First-principles data

Formula & Space group & System & lab value & Theory & Remark & Calculated band gap [eV] \\
\hline
cubic CsBaI3 & Pm-3m & - & - & HSE06@PBE & - & 4.4 \\
tetragonal PbCl2 & P42/mnm & with the lattice vectors of CaCl2 & unstrained PbCl2 (orthorhombic, Pnma): band gap 4.86 eV (5 K, from n=1 and n=2 excitons, assumed hydrogenic, exciton series) & DFT-LDA & - & 2.4 \\
trigonal HfZrS2Se2 & P3m1 & - & - & HSE06@PBE & - & 1.3 \\
monoclinic PtP2SnSe6 & C2 & uniaxial strain ∥ [001]: +1%, transverse dimensions constant & - & HSE06@PBE & - & 1.1 \\
SiGe3C4 & P-43m & +1.5% biaxial strain in the (111) plane & - & GFN1-xTB (tight binding) & - & 2.9 \\
rhombohedral V2Nb3Ta2C7 & R3m & - & - & r2SCAN meta-GGA & - & 0.0 \\
hexagonal CrPI & P-6m2 & with the lattice vectors of MoPI & - & DFT (PBE) & - & 0.0 \\
KNa2PS4 & I-42m & on the lattice of KAg2PS4 & - & DFT (PBE) & - & 2.7 \\
orthorhombic YAlO3 & Imma & - & - & HSE06@PBE & - & 6.2 \\
thortveitite-type In2Ge2O7 & - & - & band gap 4.43 eV & HSE06@PBE & - & 3.8 \\
trigonal ScIn2GaN4 & P3m1 & under 2.5 GPa & - & HSE06 hybrid DFT & - & 1.9 \\
trigonal Zn3S2Se & P3m1 & +2.4% equibiaxial strain in (0001) & - & RPBE & - & 1.6 \\
Al2AsSb & R3m & +3% uniaxial strain along [11-20], other dimensions held & - & PBE0 & - & 1.5 \\
WMoO6 & P4cc & +1.5% uniaxial strain along [001], other dimensions held & - & AM05 & - & 0.6 \\
rhombohedral Al2Se3 & R3 & - & Al2Se3 (α): band gap 3.1 eV & HSE06@PBE & - & 2.1 \\
cubic ZnCo3C & Pm-3m & FM state & - & DFT (PBE) & - & 0.0 \\
rhombohedral Ni3SO6 & R3 & - & - & LDA+U & not the ground state & 1.5 \\
LiBiZr2S6 & Pmm2 & - & - & HSE06@PBE & - & 2.2 \\
hexagonal MoSSe & P-6m2 & under 3 GPa & MoSSe (P3m1): optical gap 1.68 eV (film, 1 layer, photoluminescence) & GFN1-xTB (tight binding) & doubtful: it relaxed to a cell whose proportions differ from the given one's by over 8% & 0.7 \\
orthorhombic B4N3Sb & Amm2 & - & - & vdW-DF-cx & - & 0.0 \\
monoclinic Al6AsP2Sb3 & Cm & uniaxial [001] strain of +0.8% & - & PBE+D3(BJ) & - & 0.3 \\
tetragonal Pb2F2ClBr & P4mm & uniaxial [100] strain of +1.5% & - & DFT (PBE) & - & 3.0 \\
trigonal YAl2Ge2 & P-3m1 & - & - & DFT (PBEsol) & - & 0.0 \\
zinc blende InP & F-43m & - & band gap 1.35 eV (300 K) & DFT (PBEsol) & - & 0.3 \\